We ran SevenNet-0 (machine-learned potential) on a neutral Au-site vacancy (11-fold site) in trigonal Ni2AuIn2 (P3m1) (pure-element reservoirs, 30-atom supercell) and found that its E_form is 1.38 eV. We ran PET-OMAD-S (machine-learned potential) on a (10-10)-oriented hexagonal Mg3La3Ir2Au surface (P-62m) (19.6 Å thick layer) and found that its surface energy γ is 0.97 J m⁻². We ran MACE-MPA-0 (machine-learned potential) on tetragonal La2Ag4AlCdIn2 (P4mm) (remark: doubtful: the cell and its end members may not have kept one structure) and found that its LaAg2AlIn–LaAg2CdIn mixing energy (P4/mmm endmembers as reference) is -3.363 meV per atom. We ran DFT-LDA on a (100)-oriented tetragonal V7Si surface (I4/mmm) (8.4 Å thick layer) and found that its computed bandgap is 0.00 eV. When tetragonal Pb2MoO5 (dilead molybdate) (I4mm) is calculated with vdW-DF-C09, the average volume per atom is 17.2 Å³/atom. When Pb2MoO5 (C2/m) is measured, the volume is 17.19 Å³/atom (293 K, diffraction). When Ge substituting for Al (next to 4 Al, 4 Nb and 4 Ti) in Ti3NbMoAl3 (P4mm) (1 in 12) is calculated with vdW-DF-cx (remark: doubtful: it includes the strain energy of another functional's geometry), the substitutional energy is -0.62 eV. When the (101) surface of Zr4PtSi (P4/mcc) (4.2 Å film) is calculated with HSE12, the density of states N(E) averaged over approximately EF ± 0.2 eV is 0.768 states/eV per atom. When Cs3ReO4 (Imm2) is calculated with WC (remark: doubtful: it includes the strain energy of another functional's geometry), the formation enthalpy is -1.80 eV atom⁻¹. When Ti-site Cu in B2 BeTi (substituted fraction x = 1/32) is calculated with r2SCAN meta-GGA (remark: doubtful), the cell spin magnetic moment is 1.004 μ_B and the largest local magnetic moment (spin contribution) is 0.144 μ_B. We ran r2SCAN meta-GGA on Hf-site Nb in cubic Hf4Ru7Ge6 (Im-3m) (substituted fraction x = 1/8) and found that its substitutional energy is 1.37 eV. We ran HSE06 hybrid DFT on Ca2Ni4AlSi3 (P-4m2) and found that its density of states N(E) averaged over approximately EF ± 0.4 eV is 0.470 states/eV per atom. When the (010) surface of LiAlSe2 (Pna21) (12.4 Å film) is calculated with DFT (PBEsol), the valence band maximum below the vacuum level is 6.21 eV.